Calculated properties

- Rh₅Ni (P4/mmm, tetragonal), uniaxial [001] strain of +2%: DFT-r2SCAN volume per atom 13.3 Å3/atom
- TaNb2W3 (P4/mmm): optB88-vdW heat of formation -0.07 eV/atom
- Zr₂Zn (P6₃/mmc, hexagonal): MACE-MPA-0 (machine-learned potential) volume per atom 19.7 Å3/atom
- Ba₂CaSbBr₂Cl (P4/mmm, tetragonal), keeping the Sr₂CaSbBr₂Cl lattice: DFT-PBEsol (remark: without LO-TO splitting) highest phonon wavenumber at q = 0 (without LO–TO splitting) 188 cm-1
- ordered Mg₀.₅Zn₀.₅Se (P4̄m2, tetragonal): DFT (LDA) volume per atom 23.4 Å3/atom
- Pt₃Rh (Pm3̄m, cubic), under an applied pressure of 6 GPa: DFT-r2SCAN (remark: without LO-TO splitting) highest phonon wavenumber at q = 0 (without LO–TO splitting) 215 cm-1
- Ga₅AlP₆ (C222, orthorhombic): DFT-HSE06 volume per atom 20.4 Å3/atom
- ordered CdS₀.₅Te₀.₅ (P4̄m2, tetragonal), uniaxial [100] strain of +1.2%: DFT-r2SCAN volume per atom 30.2 Å3/atom
- Sr₂La₂O₂S₃ (C2/m, monoclinic): MACE-MPA-0+D3(BJ) (machine-learned potential) bulk modulus B_0 48 GPa
- CaHfIrAl (F4̄3m, cubic): PET-MAD-S 1.6 (machine-learned potential) arithmetic mean of the Voigt and Reuss shear moduli 50.11 GPa, Young's modulus (Voigt–Reuss–Hill average) 131.3 GPa, C11 179.0 GPa, C12 82.89 GPa, C44 51.55 GPa, VRH Poisson's ratio 0.310
- 2H-CuAlO₂, -1% (112̄0) biaxial strain: DFT-r2SCAN lattice strain perpendicular to the (112̄0) planes 0.557 %
- PtNi₂Al₃ (P4/mmm, tetragonal): PBEsol+DMFT maximum long-time d-shell magnetic moment in the paramagnetic phase 0.026 Bohr magnetons, max. d-shell μ_inst 0.931 Bohr magnetons, mass enhancement factor 1.099
- WSnS₂Se₂ (P3̄m1, trigonal): DFT-r2SCAN (remark: doubtful: it includes the strain energy of another functional's geometry) heat of formation -0.37 eV/atom
- hexagonal diamond Si, -1.5% (0001) biaxial strain: DFT-PBEsol volume per atom 19.6 Å3/atom [measured: unstrained Si (Fd-3m): volume = 20.02 Å³/atom (298 K, diffraction)]
- AgAuPbO₂ (C2/c, monoclinic): MACE-MPA-0 (machine-learned potential) arithmetic mean of the Voigt and Reuss shear moduli 12.99 GPa, Young's modulus (Voigt–Reuss–Hill average) 35.20 GPa, VRH Poisson's ratio 0.355, longitudinal sound speed in the polycrystalline material 2.438 km/s, speed of sound (shear waves, polycrystal) 1.155 km/s, Debye temperature from elastic constants 146.2 K
- Sc₂SSeH₂ (P3̄m1, trigonal): DFT-r2SCAN harmonic mean of the directional hole effective masses 0.187 mₑ
- ZnPb₃Sn₂Te₆ (C2/m, monoclinic): PET-OMAD-S (machine-learned potential) volume per atom 30.7 Å3/atom
- K2Tl3InBr6 (C2), +1.5% biaxial strain in the (001) plane: DFT-r2SCAN lowest optical-branch frequency at the BZ center (negative for an imaginary mode) 16.51 cm-1, average high-frequency dielectric constant 3.857, directionally averaged long-wavelength refractive index 1.964
- BaHgF₄ (P4/mmm, tetragonal): DFT-PBEsol calculated band gap 2.24 eV
- MgGeP2 (I-42d), +0.8% uniaxial strain along [001]: r2SCAN+D3(BJ) strain energy E_s 0.190 meV/atom, uniaxial normal stress (compression negative) 0.355 GPa
- MgVO2 (C2/m), -1% uniaxial strain along [100]: MGGAC calculated band gap 1.90 eV
- InGaY4Sb6 (Cm): DFT-r2SCAN near-Fermi-level density of states (DOS, window half-width ≈ 0.4 eV) 0.173 states/eV per atom
- Ga₃BN₃P (P3m1, trigonal): DFT (LDA) calculated band gap 0.42 eV
- δ-WN (P6̄m2, hexagonal), +1% (101̄0) biaxial strain: DFT-PBEsol (remark: without LO-TO splitting) highest phonon wavenumber at q = 0 (without LO–TO splitting) 465 cm-1